CaMgAu2Zn2 in #164 by r2SCAN meta-GGA -> mean Bader basin volume V_Bader of Ca 14.2 Å³, mean Bader basin volume V_Bader of Mg 6.2 Å³, mean Bader basin volume V_Bader of Au 30.8 Å³, mean Bader basin volume V_Bader of Zn 17.6 Å³
SrAgSn in #187 by r2SCAN meta-GGA (remark: metallic, and in good metals electrons carry most of the heat) -> Pugh's ratio B/G 1.58, vl 3.60 km s⁻¹, transverse sound velocity 2.11 km s⁻¹, mean acoustic wave velocity 2.34 km s⁻¹, θD 230 K, κph,min 0.47 W/(m·K)
Zr3TiBi2 in #71 by r2SCAN meta-GGA -> avg. Bader charge (Zr) 0.95 e, avg. Bader charge (Ti) 0.62 e, avg. Bader charge (Bi) -1.74 e
C8H10ClN3O in #2 by r²SCAN+rVV10 -> volume 9.8 Å3/atom; vs expt.: volume 10.06 Å³/atom (150 K, diffraction)
MgCu2In2 in #59 by r2SCAN meta-GGA (remark: metallic, and in good metals electrons carry most of the heat) -> Pugh's ratio B/G 1.87, vl 4.39 km s⁻¹, transverse sound velocity 2.45 km s⁻¹, mean acoustic wave velocity 2.73 km s⁻¹, θD 308 K, κph,min 0.74 W/(m·K)
CdSn3I6Br2 in #12 by r²SCAN+rVV10 -> 4d-projected electron count per Cd site in the occupied bands 10, normalized first moment of the occupied Cd 4d projected density of states about the VBM -8.62 eV, 5s-projected electron count per Sn site in the occupied bands 2.0, normalized first moment of the occupied Sn 5s projected density of states about the VBM -5.59 eV, 5p-projected electron count per Sn site in the occupied bands 1.6, 5p-projected electron count per I site in the occupied bands 5.3
K2CuCl2F2 in #64 by r²SCAN+U -> Cu magnetic moment 0.71 μ_B, Cl magnetic moment 0.06 μ_B, F magnetic moment 0.06 μ_B
Ca2Pd3CuGe4 in #115 by r2SCAN meta-GGA -> volume 18.5 Å3/atom
C20H20N2O8Zn in #2 by r²SCAN+rVV10 -> 2p-projected electron count per C site in the occupied bands 2.6, normalized first moment of the occupied C 2p projected density of states about the VBM -5.56 eV, 2p-projected electron count per O site in the occupied bands 4.7, normalized first moment of the occupied O 2p projected density of states about the VBM -4.20 eV
SrCa2TeO6 in #14 by r2SCAN meta-GGA -> electron effective mass 0.53 m_0
BaRh2Zn in R-3m by r2SCAN meta-GGA (remark: metallic, and in good metals electrons carry most of the heat) -> electronic thermal conductivity from the Wiedemann–Franz law at 300 K 15 W/(m·K), Pugh's ratio B/G 2.71, vl 4.04 km s⁻¹, transverse sound velocity 2.01 km s⁻¹, mean acoustic wave velocity 2.26 km s⁻¹, θD 234 K, κph,min 0.55 W/(m·K)
Fr3TiCl6 in #15 by r²SCAN+U+rVV10 -> E_f -2.13 eV per atom
Na3Pr2HoSe6 in C2/m by r²SCAN+rVV10 -> E_f -1.96 eV per atom
BaMg9Al2 in #141 by r2SCAN meta-GGA -> main component Vzz of the EFG tensor at Ba -2.23 ×10²¹ V/m², (Vxx − Vyy)/Vzz at the Ba site 0.00, Ba quadrupolar coupling constant CQ (absolute value) 12.7 MHz, frequency of the uppermost Ba NQR line 6.35 MHz, main component Vzz of the EFG tensor at Al -1.05 ×10²¹ V/m², (Vxx − Vyy)/Vzz at the Al site 0.54
Sr2Pt2In in #15 by r2SCAN meta-GGA -> E_f -0.92 eV per atom
Cu2Ga2Se3S in #5 by r2SCAN meta-GGA -> Pugh's ratio B/G 2.17, vl 4.73 km s⁻¹, transverse sound velocity 2.53 km s⁻¹, mean acoustic wave velocity 2.82 km s⁻¹, θD 305 K, κph,min 0.72 W/(m·K)